In4GaAs5 [P21] / HSE06 / computed band gap E_g: 0.54 eV [measured: In0.8Ga0.2As (alloy, zinc blende, F-43m): band gap = 0.56 eV (film, 77 K, photoluminescence)]